Computed values

Formula, Space group, Functional, Remark, Result, experiment
nickel(III) phosphate, P2₁/c, r2SCAN+U, -, electron effective mass 9.90 m₀, -
Eu₂H₃I, P-3m1, r2SCAN meta-GGA, -, avg. Bader vol. (Eu) 20.0 Å^3; avg. Bader vol. (H) 10.0 Å^3; avg. Bader vol. (I) 41.1 Å^3, -
NaHgGaF6, P-31c, r2SCAN meta-GGA, -, effective mass of conduction electrons within the a–b plane 0.62 m₀; conduction-band effective mass along c 0.77 m₀, -
barium yttrium nickel oxide Ba₅Y₈Ni₄O₂₁, I4/m, r2SCAN+U, -, number of electrons in occupied 5p states per Ba atom 5.9; band center ε_5p − E_VBM of occupied Ba states -11.33 eV; number of electrons in occupied 4d states per Y atom 1.3; band center ε_4d − E_VBM of occupied Y states -2.97 eV; number of electrons in occupied 3d states per Ni atom 8.2; band center ε_3d − E_VBM of occupied Ni states -3.03 eV, -
Pt-Ag-Zn compound Pt₅AgZn₆, Cmmm, r2SCAN meta-GGA, -, EFG tensor eigenvalue Vzz for Ag 9.58 ×10²¹ V/m²; asymmetry parameter η of the Ag EFG tensor 0.12, -
Ca3Mo2O7, Cmc21, r2SCAN+U, -, number of electrons in occupied 4d states per Mo atom 3.8; band center ε_4d − E_VBM of occupied Mo states -3.99 eV; number of electrons in occupied 2p states per O atom 5.1; band center ε_2p − E_VBM of occupied O states -3.71 eV, -
Ru-Rh compound Ru₂Rh, Cmcm, r2SCAN meta-GGA, -, reflection dip wavelength λ_dip 740 nm; reflectance at the dip minimum 71 %, -
Co₂Mn₃Sn(PO₄)₆, P1, r2SCAN+U, -, number of electrons in occupied 5p states per Sn atom 0.9; band center ε_5p − E_VBM of occupied Sn states -7.05 eV; number of electrons in occupied 3p states per P atom 1.0; band center ε_3p − E_VBM of occupied P states -6.30 eV; number of electrons in occupied 2p states per O atom 5.1; band center ε_2p − E_VBM of occupied O states -4.11 eV, -
Y-Au-Zn compound YAu₃Zn₂, P6₃/mmc, r2SCAN meta-GGA, -, plasma energy 5.65 eV; Fermi velocity vF (rms) 7.85 ×10⁵ m/s; bulk resistivity × electron mean free path 12.7 ×10⁻¹⁶ Ω m²; smallest intraband plasma frequency 5.59 eV; largest intraband plasma frequency 5.76 eV; resistivity–mean free path product along the best axis 11.8 ×10⁻¹⁶ Ω m², -
C₁₇H₂₂O₅S, P1, r2SCAN+rVV10, -, electron density-of-states effective mass 17 m₀; NC (300 K) 1.8e+21 cm^-3; splitting between the lowest and second-lowest conduction bands 0.46 eV; effective mass (holes) 22 m₀; hole DOS effective mass 14 m₀; effective density of states at the valence band edge at 300 K 1.3e+21 cm^-3, -
Ca-Y-Cu compound CaYCu₂, Fm-3m, r2SCAN meta-GGA, -, intensity reflection coefficient at 450 nm 33 %; intensity reflection coefficient at 550 nm 44 %; intensity reflection coefficient at 633 nm 41 %; intensity reflection coefficient at 650 nm 44 %, -
Zr3Ni8Zn, R3m, r2SCAN meta-GGA, -, avg. Bader vol. (Zr) 13.4 Å^3; avg. Bader vol. (Ni) 13.1 Å^3; avg. Bader vol. (Zn) 13.6 Å^3, -
BaMgGa3, I-4m2, r2SCAN meta-GGA, "metallic, and in good metals electrons carry most of the heat", Wiedemann–Franz electronic thermal conductivity at 300 K 22 W m⁻¹ K⁻¹; ratio of bulk to shear moduli (K/G) 1.36; longitudinal sound velocity 4.24 km/s; transverse acoustic velocity 2.58 km/s; average sound velocity 2.85 km/s; Debye temperature 296 K; minimum lattice contribution to the thermal conductivity 0.63 W m⁻¹ K⁻¹, -
Mg-In-Ga compound Mg₄InGa₂, R-3m, r2SCAN meta-GGA, -, DOS(EF) 0.28 per eV per atom, -
dimolybdenum carbide, Pbcn, r2SCAN meta-GGA, "metallic, and in good metals electrons carry most of the heat", Wiedemann–Franz electronic thermal conductivity at 300 K 22 W m⁻¹ K⁻¹; ratio of bulk to shear moduli (K/G) 1.96; longitudinal sound velocity 7.54 km/s; transverse acoustic velocity 4.15 km/s; average sound velocity 4.63 km/s; Debye temperature 595 K; minimum lattice contribution to the thermal conductivity 1.6 W m⁻¹ K⁻¹, "longitudinal speed of sound = 6.906 km/s (polycrystal, ultrasonic pulse-echo), transverse speed of sound = 3.905 km/s (polycrystal, ultrasonic pulse-echo), mean speed of sound = 4.343 km/s (polycrystal, ultrasonic pulse-echo), Debye temperature = 473 K (α, orthorhombic, calorimetric, counted per Mo atom only; nominal composition Mo0.65C0.35)"
europium copper phosphide EuCu₆P₂, P4/mmm, r2SCAN meta-GGA, -, NN Cu–P separation 2.28 Å; dNN(Cu–Cu) 2.51 Å; NN Eu–P separation 3.15 Å, -